First-principles data

crystal  space group  case  expt.  functional  remark  result
InGa2AlO6  Cm  +3% uniaxial strain along [010]  -  DFT-PBEsol  doubtful  directionally averaged hole effective mass (harmonic mean) 2.955 mₑ
R-phase bismuth iron oxide  -  -  -  DFT (r2SCAN)  doubtful  directionally averaged hole effective mass (harmonic mean) 1.357 mₑ
ordered Cd₀.₇₅Zn₀.₂₅S  P3m1  +2.4% biaxial strain in the (0001) plane, other dimensions held  -  DFT-PBE  -  directionally averaged hole effective mass (harmonic mean) 0.332 mₑ; energy relative to the unstrained structure 10.60 meV/atom; average in-plane stress (σxx + σyy)/2 (tensile > 0) 2.680 GPa
ZrTi3O8  C222  -  -  WC  doubtful  directionally averaged hole effective mass (harmonic mean) 2.573 mₑ
platinum ditelluride  -  free-standing 2D crystal, +2.25% uniaxial strain along a shortest lattice vector, other dimensions held  -  PBE+SOC  -  directionally averaged hole effective mass (harmonic mean) 0.388 mₑ
BaSrSb₄O₁₂  P2/m  -0.75% biaxial strain in the (001) plane  -  DFT-PBE  doubtful  directionally averaged hole effective mass (harmonic mean) 5.359 mₑ
NaLaPb₂O₆  I-42m  on the lattice of NaLaTi2O6  -  mBJ  -  directionally averaged hole effective mass (harmonic mean) 0.578 mₑ
trigonal elemental selenium  -  -0.75% uniaxial strain along [11-20]  unstrained Se (trigonal, P3121): hole mass 1.4 m_e (density-of-states)  PBE+D3(BJ)  -  directionally averaged hole effective mass (harmonic mean) 0.233 mₑ; energy relative to the unstrained structure 0.120 meV/atom; uniaxial normal stress (compression negative) -0.173 GPa
ordered Sn₀.₅Si₀.₅O₂  Cmmm  -  -  DFT (LDA)  -  directionally averaged hole effective mass (harmonic mean) 1.254 mₑ
LaY₅Al₂O₁₂  Cm  -  -  DFT (LDA)  doubtful  directionally averaged hole effective mass (harmonic mean) 1.890 mₑ
ScInAl2N4  I-4  -  -  DFT-PBE  doubtful  directionally averaged hole effective mass (harmonic mean) 1.965 mₑ
GeY₂Te₄  I-4m2  -  -  DFT (r2SCAN)  -  directionally averaged hole effective mass (harmonic mean) 0.441 mₑ
nickel hexathiohypodiphosphate  C2/m  -0.5% biaxial strain in the (001) plane  unstrained NiPS3 (monoclinic layered honeycomb, C2/m): ordered moment 1.05 μB (for Ni, quoted from earlier experiment)  DFT (r2SCAN)  -  directionally averaged hole effective mass (harmonic mean) 1.005 mₑ; largest local magnetic moment (spin contribution) 1.350 Bohr magnetons
HgZn2S3  P3m1  -  -  DFT (r2SCAN)  -  directionally averaged hole effective mass (harmonic mean) 0.453 mₑ
GaAl2N3  P3m1  -3% biaxial strain in the (0001) plane, other dimensions held  -  DFT-PBE  -  directionally averaged hole effective mass (harmonic mean) 0.705 mₑ; energy relative to the unstrained structure 32.02 meV/atom; average in-plane stress (σxx + σyy)/2 (tensile > 0) -16.37 GPa
Ba3ZrTi2O9  P4/mmm  +1.5% biaxial strain in the (100) plane  -  DFT-PBEsol  doubtful  directionally averaged hole effective mass (harmonic mean) 1.260 mₑ; energy relative to the unstrained structure 6.366 meV/atom
Hf₂ZrTiO₈  P-42m  -0.75% uniaxial strain along [100]  -  DFT (LDA)  doubtful  directionally averaged hole effective mass (harmonic mean) 2.173 mₑ
SnPbSeTe  Pmn2₁  -  -  rev-vdW-DF2  -  directionally averaged hole effective mass (harmonic mean) 0.239 mₑ
ordered GaSe₀.₇₅S₀.₂₅  P3m1  -  -  r2SCAN+D3(BJ)  -  directionally averaged hole effective mass (harmonic mean) 0.368 mₑ
CsMnCl3  R-3m  -  -  DFT-PBEsol  not the ground state; doubtful  directionally averaged hole effective mass (harmonic mean) 1.401 mₑ
HfTiZr2O8  P-42m  +3% uniaxial strain along [001], other dimensions held  -  DFT-PBEsol  doubtful  directionally averaged hole effective mass (harmonic mean) 2.719 mₑ
MgCaO2  R-3m  -1% biaxial strain in the (11-20) plane  -  DFT-PBE  -  directionally averaged hole effective mass (harmonic mean) 0.912 mₑ; energy relative to the unstrained structure 1.879 meV/atom; average in-plane stress (σxx + σyy)/2 (tensile > 0) -2.710 GPa
Hf₃SnO₈  P-43m  at 2.5 GPa  -  DFT (LDA)  -  directionally averaged hole effective mass (harmonic mean) 1.579 mₑ
BaSrHf₂O₆  P4/mmm  -1% biaxial strain in the (001) plane  -  DFT-PBE  doubtful  directionally averaged hole effective mass (harmonic mean) 1.259 mₑ
MgCd3S4  R3m  -  -  DFT-PBE  -  directionally averaged hole effective mass (harmonic mean) 0.415 mₑ
Sr₂ZnTeO₆  C2/m  -  -  PBE+D3  doubtful  directionally averaged hole effective mass (harmonic mean) 1.873 mₑ
lanthanum scandium oxide  C2/m  at 3 GPa  -  DFT (LDA)  doubtful  directionally averaged hole effective mass (harmonic mean) 1.792 mₑ
15R-ZnS  R3m  -1.2% uniaxial strain along [11-20]  unstrained ZnS (phase not stated): hole mass 0.57 m_e (average weighted mass)  DFT-PBE  -  directionally averaged hole effective mass (harmonic mean) 0.455 mₑ; energy relative to the unstrained structure 0.708 meV/atom; uniaxial normal stress (compression negative) -1.062 GPa
HfZr₂GeS₈  Pmm2  -  -  DFT (r2SCAN)  -  directionally averaged hole effective mass (harmonic mean) 0.515 mₑ
rutile-type CaBr2  P42/mnm  at 1 GPa  CaBr2 (P42/mnm) at ambient pressure: melting point 1015 K (CRC Handbook value)  DFT (r2SCAN)  -  directionally averaged hole effective mass (harmonic mean) 1.606 mₑ; melting point 953.0 K
Hf₅SiN₈  F-43m  -  -  DFT-PBE  -  directionally averaged hole effective mass (harmonic mean) 0.721 mₑ; G_Hill 107.0 GPa; polycrystalline Young's modulus (Hill) 277.0 GPa; elastic stiffness constant C12 154.3 GPa; elastic stiffness constant C44 109.1 GPa
K₂SnI₆  P4/mnc  -  -  DFT-PBE  -  directionally averaged hole effective mass (harmonic mean) 1.070 mₑ